Simulation summary

1. rock-salt ScAs (Fm-3m): MACE-MPA-0 (machine-learned potential) (remark: without LO-TO splitting) highest phonon wavenumber at q = 0 (without LO–TO splitting) 221 cm⁻¹
2. rock-salt LaSb (Fm-3m): PET-OMat-S (machine-learned potential) (remark: without LO-TO splitting) highest phonon wavenumber at q = 0 (without LO–TO splitting) 108 cm⁻¹
3. Cu4InAu3Sn4 (#99): PET-OMAD-S (machine-learned potential) (remark: without LO-TO splitting) highest phonon wavenumber at q = 0 (without LO–TO splitting) 185 cm⁻¹
4. zinc-blende gallium(III) phosphide: PBEsol (remark: without LO-TO splitting) highest phonon wavenumber at q = 0 (without LO–TO splitting) 365 cm⁻¹; vs measured: highest zone-centre phonon = 366 cm⁻¹ (300 K, infrared reflectivity)
5. zirconium mononitride (ZrN) (#194): r2SCAN (remark: without LO-TO splitting) highest phonon wavenumber at q = 0 (without LO–TO splitting) 622 cm⁻¹
6. ordered Si0.5Ge0.5 (#160), +2.4% equibiaxial strain in (0001), other strain components zero: PBE (remark: without LO-TO splitting) highest phonon wavenumber at q = 0 (without LO–TO splitting) 422 cm⁻¹; vs measured: Si0.5Ge0.5 (diamond-type random alloy, Fd-3m): highest zone-centre phonon = 490 cm⁻¹ (film, 300 K, Raman scattering)
7. RuCo2NiSi8 (#10): PBE (remark: without LO-TO splitting) highest phonon wavenumber at q = 0 (without LO–TO splitting) 381 cm⁻¹
8. ordered Mg0.5Zn0.5O (#156), (0001)-plane biaxial strain: +3%: LDA (remark: without LO-TO splitting) highest phonon wavenumber at q = 0 (without LO–TO splitting) 536 cm⁻¹
9. MoSeTe, two-dimensional crystal: LDA (remark: without LO-TO splitting) highest phonon wavenumber at q = 0 (without LO–TO splitting) 331 cm⁻¹
10. wurtzite aluminum antimonide, uniaxial strain ε = -2.25% along [0001]: revPBE+D3(BJ) (remark: without LO-TO splitting) highest phonon wavenumber at q = 0 (without LO–TO splitting) 343 cm⁻¹; vs measured: unstrained AlSb (F-43m): highest zone-centre phonon = 319 cm⁻¹ (infrared reststrahlen reflectivity)
11. Mg2C2O3Te3 (#5): PBE (remark: without LO-TO splitting) highest phonon wavenumber at q = 0 (without LO–TO splitting) 1665 cm⁻¹
12. Ca3TaCAs2 (P-6m2): MACE-MPA-0 (machine-learned potential) (remark: without LO-TO splitting) highest phonon wavenumber at q = 0 (without LO–TO splitting) 417 cm⁻¹
13. Ti3HfCN3 (#160): GFN1-xTB (tight binding) (remark: without LO-TO splitting) highest phonon wavenumber at q = 0 (without LO–TO splitting) 566 cm⁻¹
14. HfNbC2 (#123): PET-MAD-S 1.6 (machine-learned potential) (remark: without LO-TO splitting) highest phonon wavenumber at q = 0 (without LO–TO splitting) 615 cm⁻¹
15. HfTi2VO8 (#47): CHGNet 0.3.0 (machine-learned potential) (remark: without LO-TO splitting) highest phonon wavenumber at q = 0 (without LO–TO splitting) 798 cm⁻¹
16. 3R-copper indium oxide: PBEsol (remark: without LO-TO splitting) highest phonon wavenumber at q = 0 (without LO–TO splitting) 655 cm⁻¹; vs measured: highest zone-centre phonon = 678 cm⁻¹ (3-layer polytype, powder, Raman)
17. silicon carbide (SiC) (#187): rev-vdW-DF2 (remark: without LO-TO splitting) highest phonon wavenumber at q = 0 (without LO–TO splitting) 999 cm⁻¹; vs measured: SiC (3-layer polytype, F-43m): highest zone-centre phonon = 795 cm⁻¹ (Raman)
18. ordered Sc0.5In0.25Al0.25N (#166): PET-OMat-S+D3(BJ) (machine-learned potential) (remark: without LO-TO splitting) highest phonon wavenumber at q = 0 (without LO–TO splitting) 670 cm⁻¹
19. cubic cadmium selenide (#216), at 4 gigapascals: Stillinger-Weber (force field) (remark: without LO-TO splitting) highest phonon wavenumber at q = 0 (without LO–TO splitting) 275 cm⁻¹; vs measured: CdSe (zincblende, F-43m) at ambient pressure: zone-centre TO phonon = 169 cm⁻¹ (300 K)
20. GdOBr (P4/nmm), -3% biaxial strain in the (001) plane, other dimensions held: PBE+D3(BJ) (remark: without LO-TO splitting) highest phonon wavenumber at q = 0 (without LO–TO splitting) 541 cm⁻¹
21. InAlNSb (#156), uniaxial strain ε = -1% along [0001]: PET-OMat-S (machine-learned potential) (remark: without LO-TO splitting) highest phonon wavenumber at q = 0 (without LO–TO splitting) 649 cm⁻¹
22. ordered CdS0.25Se0.5Te0.25 (#156), (0001)-plane biaxial strain: -1%: PBEsol (remark: without LO-TO splitting) highest phonon wavenumber at q = 0 (without LO–TO splitting) 272 cm⁻¹
23. Na6CdBr8 (#225): PBEsol (remark: without LO-TO splitting) highest phonon wavenumber at q = 0 (without LO–TO splitting) 198 cm⁻¹
24. TiMoCoAl (#47), (010)-plane biaxial strain: +1.5%: PET-OMat-S (machine-learned potential) (remark: without LO-TO splitting) highest phonon wavenumber at q = 0 (without LO–TO splitting) 360 cm⁻¹